According to GFN1-xTB (tight binding), zinc-blende SiGe (F-43m) has an average volume per atom of 23.1 Å³/atom.

At the PBE level, PbAg3 (Fm-3m) shows an average volume per atom of 20.8 Å³/atom.

Experimentally, Sn (I41/amd) has a volume of 27.05 Å³/atom (diffraction). According to GFN1-xTB (tight binding), lonsdaleite-type tin has an average volume per atom of 34.5 Å³/atom.

At the PBEsol level, Ti2HfN3 (P-3m1) shows an average volume per atom of 10.0 Å³/atom.